Simulation summary

tetragonal Na2CaOF2 in P4/mmm, -1% isotropic strain within the (001) plane
functional: PBE
energy relative to the unstrained cell: 1.003 meV/atom
mean in-plane stress, positive in tension: -0.982 GPa

rhombohedral SrAl2TiO6 in R32, same cell size and shape as SrAl2ZrO6
functional: PBE
mean distance to the nearest neighbour: 1.930 Å
mean distance from the Ti site to its 3 nearest neighbours: 1.927 Å

rhombohedral Sn3Ge7 in R3m
functional: GFN1-xTB (tight binding)
volume: 26.7 Å³ per atom

GaP in R-3m
functional: rSCAN
longitudinal speed of sound in a polycrystal: 6.244 km/s
transverse speed of sound in a polycrystal: 3.713 km/s
elastic Debye temperature: 446.3 K
experiment: GaP (F-43m): longitudinal speed of sound = 6.32 km/s (298 K), transverse speed of sound = 3.75 km/s, Debye temperature = 446 K (300 K)

LiCuCoF6 in Cmm2
functional: r²SCAN
largest spin moment on one atom: 3.200 μB

monoclinic Ge2Sb2S5 in Cm
functional: LDA
computed band gap: 0.18 eV

Sm6CoNiSn in Immm
functional: PBE
formation energy: -0.31 eV per atom

hexagonal NaLiBa2Bi2 in P-62m
functional: PBE+D3(BJ)
hole mass (harmonic mean over directions): 0.149 m_e

lacunar spinel V4GeS8
functional: RPBE
computed band gap: 0.00 eV
experiment: band gap = 0.35 eV (cubic lacunar spinel, single crystal, 300 K, infrared reflectivity)

CdHgSeTe in Pmm2, -3% biaxial strain in the (001) plane, other dimensions held
functional: PBEsol+SOC
energy relative to the unstrained cell: 19.61 meV/atom
mean in-plane stress, positive in tension: -3.448 GPa

rhombohedral Mg2SeTe in R3m
functional: HSE06@PBE
computed smallest direct gap: 2.516 eV

tetragonal Hg2SSe in P-4m2
functional: rev-vdW-DF2
volume: 28.7 Å³ per atom

monoclinic Mg3Pb3Zn2S8 in C2/m
functional: GLLB-SC
hole mass (harmonic mean over directions): 0.408 m_e

orthorhombic Cu2AlGaO4 in Imm2, +0.5% isotropic strain within the (001) plane
functional: r²SCAN
lattice constant a: 2.921 Å
lattice constant b: 22.89 Å
lattice constant c: 5.033 Å
density: 5.682 g/cm³
mean distance to the nearest neighbour: 1.888 Å
shortest distance from Cu to its first shell of neighbours: 1.866 Å

A15 V3Ge in Pm-3n, -1.5% biaxial strain in the (001) plane
functional: LDA
density: 7.454 g/cm³
mean distance to the nearest neighbour: 2.345 Å
shortest distance from Ge to its first shell of neighbours: 2.587 Å
longest distance from Ge to its first shell of neighbours: 2.622 Å
strain normal to the (001) plane: 1.982 %

tetragonal lithium orthotantalate in I4/mmm
functional: PBEsol
formation energy: -2.51 eV per atom